DFT results

RbY(TeO3)2 (Pnma) | r²SCAN+D3 | V/N: 17.5 Å^3/atom [experimental value: volume = 17.90 Å³/atom (298 K, diffraction)]
ZrPd (#63) | RPBE | V/N: 19.7 Å^3/atom
rock-salt CrN | revPBE | V/N: 8.9 Å^3/atom [experimental value: volume = 8.92 Å³/atom (diffraction)]
CaB6 (#221) | revTPSS | V/N: 10.1 Å^3/atom [experimental value: volume = 10.17 Å³/atom (diffraction)]
CsBiGeS4 (#14) | PBEsol | V/N: 28.0 Å^3/atom [experimental value: volume = 28.72 Å³/atom (153 K, diffraction)]
CoP2 (#14) | r²SCAN+D3 | V/N: 12.7 Å^3/atom
Tl2TeBr6 (#128) | r²SCAN-L | V/N: 34.0 Å^3/atom [experimental value: volume = 33.10 Å³/atom (diffraction)]
MnBr2 (P-3m1) | BLYP (remark: it relaxed far from the starting structure) | V/N: 51.8 Å^3/atom
V6O13 (#12) | AM05 | V/N: 11.2 Å^3/atom [experimental value: volume = 11.49 Å³/atom (diffraction)]
RhSb3 (Im-3) | vdW-DF3-opt2 | V/N: 25.4 Å^3/atom [experimental value: volume = 24.59 Å³/atom (diffraction)]
Lu5Ge3 (#193) | r²SCAN+D3 | V/N: 22.4 Å^3/atom
antifluorite Li2S (Fm-3m) | PBEsol | V/N: 15.0 Å^3/atom [experimental value: volume = 15.62 Å³/atom (diffraction)]
m-GaTe | r²SCANh | V/N: 32.1 Å^3/atom [experimental value: volume = 29.94 Å³/atom (diffraction)]
TaCl4 (#12) | PET-OMATPES (a learned potential that was trained on r²SCAN), at its own relaxed structure and not DFT's | V/N: 26.0 Å^3/atom [experimental value: volume = 24.57 Å³/atom (diffraction)]
In4Se3 (Pnnm) | BEEF-vdW | V/N: 30.6 Å^3/atom
alpha-Bi2O2(SeO3) | RPBE (remark: it relaxed far from the starting structure) | V/N: 18.9 Å^3/atom [experimental value: volume = 15.91 Å³/atom (293 K, diffraction)]